Simulation summary

compound; symmetry; case; functional; result; observed
cesium telluride CsTe4; P21/c; -; DFT-r2SCAN; "lattice parameter a 8.037 Å; b-axis lattice constant 7.361 Å; lattice constant c 14.42 Å"; -
cesium zinc arsenide CsZnAs; C2/m; P_As, 1 in 12; DFT-r2SCAN; "lattice parameter a 14.51 Å; b-axis lattice constant 4.188 Å; lattice constant c 6.755 Å; average bond length at the dopant site (3 nearest neighbors) 2.389 Å; ΔV/V (per-atom volumes) -0.514 %"; -
CaIrO3-type magnesium metagermanate; -; P_Ge, 1 in 6; DFT-r2SCAN; "lattice parameter a 2.838 Å; b-axis lattice constant 9.387 Å; lattice constant c 6.938 Å; average bond length at the dopant site (6 nearest neighbors) 1.745 Å; ΔV/V (per-atom volumes) 1.579 %"; -
V4NiGa intermetallic; Cmmm; -; DFT-r2SCAN; "lattice parameter a 3.919 Å; b-axis lattice constant 12.48 Å; lattice constant c 3.137 Å; density 7.188 g/cm^3; avg. NN distance r_NN 2.511 Å; shortest interatomic distance 2.510 Å"; -
U2Ni2Sn; P4/mbm; -; DFT-PBEsol; "lattice parameter a 6.665 Å; lattice constant c 4.031 Å; density 13.21 g/cm^3; avg. NN distance r_NN 2.605 Å; shortest interatomic distance 2.578 Å"; a = 7.263 Å (X-ray diffraction)
B1 cerium antimonide; -; Pb_Sb, 1 in 16; DFT-PBEsol; "lattice parameter a 6.267 Å; average bond length at the dopant site (6 nearest neighbors) 3.155 Å; ΔV/V (per-atom volumes) 0.144 %"; -
NiV2O6; Amm2; -; DFT-PBEsol; "lattice parameter a 5.140 Å; b-axis lattice constant 5.334 Å; lattice constant c 9.186 Å"; -
NiCu2Al3 intermetallic; P4/mmm; Au_Cu, 1 in 8; DFT-r2SCAN; "lattice parameter a 2.936 Å; lattice constant c 8.876 Å; average bond length at the dopant site (8 nearest neighbors) 2.643 Å; ΔV/V (per-atom volumes) 2.256 %"; -